{"compound": "manganese phosphorus trisulfide", "space_group": "C2/m, No. 12", "system": "2D sheet, 2 layers thick", "method": "DFT (LDA)", "remark": "not the ground state", "maximum atom-resolved spin moment [μ_B]": 4.181}
{"compound": "HfVSe4", "space_group": "C2/m", "system": "sheet, 1 layer", "method": "hybrid DFT (HSE06)", "maximum atom-resolved spin moment [μ_B]": 1.663}
{"compound": "Na3Cl2I", "space_group": "P-3m1", "system": "Se substituting for I, 1 in 4", "method": "RPBE+D3", "maximum atom-resolved spin moment [μ_B]": 0.444}
{"compound": "Mg2CoO4", "space_group": "Fd-3m", "method": "MS2", "maximum atom-resolved spin moment [μ_B]": 3.159}
{"compound": "V2CoNiSiGe", "space_group": "I212121", "method": "RPBE", "maximum atom-resolved spin moment [μ_B]": 0.423}
{"compound": "AuBe5-type ZrNi5", "space_group": "F-43m", "method": "PW91", "maximum atom-resolved spin moment [μ_B]": 0.104}
{"compound": "cobalt(II) chloride", "system": "2D sheet", "method": "DFT (PBE)", "maximum atom-resolved spin moment [μ_B]": 2.570}
{"compound": "Cd2AlCr3S8", "space_group": "R-3m, No. 166", "method": "WC", "maximum atom-resolved spin moment [μ_B]": 2.899}
{"compound": "ZnCdSe2", "space_group": "R3m", "system": "neutral Zn vacancy, 28-atom cell", "method": "DFT (PBE)", "maximum atom-resolved spin moment [μ_B]": 0.000}
{"compound": "Ba4Sn2TiRuO12", "space_group": "I4/mmm, No. 139", "method": "DFT (PBE)", "maximum atom-resolved spin moment [μ_B]": 1.373, "energy of mixing ΔE_mix (reference states: Ba2SnTiO6 and Ba2SnRuO6, both in space group P4/mmm) [meV/atom]": -4.510}
{"compound": "rhombohedral Al4C3", "space_group": "R-3m", "system": "neutral C vacancy (6-fold site), under -1.5% of biaxial strain in the (0001) plane, 28-atom cell", "method": "BLYP", "maximum atom-resolved spin moment [μ_B]": 0.003}
{"compound": "VSn4S10", "space_group": "C2/m", "system": "sheet, 2 layers", "method": "DFT (r2SCAN)", "maximum atom-resolved spin moment [μ_B]": 1.056}
{"compound": "CdCl2-type manganese chloride", "system": "2D sheet, 3 layers thick", "method": "DFT (LDA)", "remark": "not the ground state", "maximum atom-resolved spin moment [μ_B]": 4.325}
{"compound": "CeCuZnP2", "space_group": "P3m1", "method": "DFT (PBE)", "maximum atom-resolved spin moment [μ_B]": 0.809}
{"compound": "CrReO4", "space_group": "P-43m", "lab value": "CrReO4 (C2/m): ordered moment 1.91 μB (for Cr, 2 K, neutron powder diffraction)", "method": "MS2", "maximum atom-resolved spin moment [μ_B]": 3.746}
{"compound": "MnVO4", "space_group": "Pmn2_1, No. 31", "system": "(100) surface, 5.7 Å thin film", "method": "DFT (PBE)", "maximum atom-resolved spin moment [μ_B]": 2.980}
{"compound": "MnBi2Se2Te2", "space_group": "R3m, No. 160", "system": "2D sheet, 2 layers thick", "method": "DFT (LDA)", "maximum atom-resolved spin moment [μ_B]": 4.604}
{"compound": "HfZrV2S8", "space_group": "P1, No. 1", "method": "hybrid DFT (HSE06)", "maximum atom-resolved spin moment [μ_B]": 1.368}
{"compound": "KLiMnO2", "space_group": "C2/m, No. 12", "method": "PBE+U", "maximum atom-resolved spin moment [μ_B]": 4.482}
{"compound": "MnCdV2O7", "space_group": "C2, No. 5", "method": "r²SCAN+rVV10", "maximum atom-resolved spin moment [μ_B]": 4.010, "energy of mixing ΔE_mix (reference states: Mn2V2O7 and Cd2V2O7, both in space group C2/m) [meV/atom]": 1.573}
{"compound": "SmOCl", "space_group": "P4/nmm", "system": "(100) surface, 3.9 Å film", "method": "DFT (PBEsol)", "remark": "doubtful: differences from other cells or methods may come from unequal k-meshes, smearings or other settings", "maximum atom-resolved spin moment [μ_B]": 4.934}
{"compound": "CoNiF4", "space_group": "Cmmm, No. 65", "system": "(010) surface, 10.0 Å thin film", "method": "DFT (PBE)", "maximum atom-resolved spin moment [μ_B]": 2.723, "N(E) within ~0.2 eV of E_F [states/eV per atom]": 0.599, "spin polarization near E_F [%]": -100}
{"compound": "Sn3Ge4Si5", "space_group": "P3m1", "system": "neutral Si vacancy (site 4 of 5), 36-atom cell", "method": "r²SCAN+rVV10", "maximum atom-resolved spin moment [μ_B]": 0.000}
{"compound": "orthorhombic perovskite calcium manganite", "system": "(100) surface, 10.7 Å thin film", "method": "DFT (r2SCAN)", "remark": "not the ground state", "maximum atom-resolved spin moment [μ_B]": 2.834}
{"compound": "rhombohedral chromium tribromide", "system": "2D sheet, 2 layers thick", "method": "LAK", "maximum atom-resolved spin moment [μ_B]": 3.032}
{"compound": "cubic perovskite potassium nickel trifluoride", "space_group": "Pm-3m, No. 221", "lab value": "ordered moment 1.9 μB (perovskite, for Ni, neutron diffraction)", "method": "WC", "remark": "not the ground state", "maximum atom-resolved spin moment [μ_B]": 1.685}
{"compound": "In2GaAlO6", "space_group": "R3", "system": "Zn substituting for Al, 1 in 4", "method": "DFT (PBE)", "maximum atom-resolved spin moment [μ_B]": 0.074}
{"compound": "2H-barium manganite", "space_group": "P6_3/mmc, No. 194", "lab value": "ordered moment 1.31 μB (for Mn, 1.7 K, neutron powder diffraction)", "method": "hybrid DFT (HSE06)", "maximum atom-resolved spin moment [μ_B]": 2.937}
{"compound": "ZnFe2HfO6", "space_group": "R3", "method": "RPBE", "maximum atom-resolved spin moment [μ_B]": 3.862}
{"compound": "LiCu2F5", "space_group": "Cmcm, No. 63", "system": "(001) surface, 14.6 Å thin film", "method": "DFT (r2SCAN)", "maximum atom-resolved spin moment [μ_B]": 0.767}
{"compound": "silica", "space_group": "C2, No. 5", "system": "N_{O} (site 4 of 5), substitution level 1/16", "method": "DFT (PBE)", "remark": "doubtful", "maximum atom-resolved spin moment [μ_B]": 0.283}
{"compound": "strontium disulfide", "space_group": "I4/mcm, No. 140", "system": "P_{S}, substitution level 1/16", "method": "DFT (r2SCAN)", "maximum atom-resolved spin moment [μ_B]": 0.258}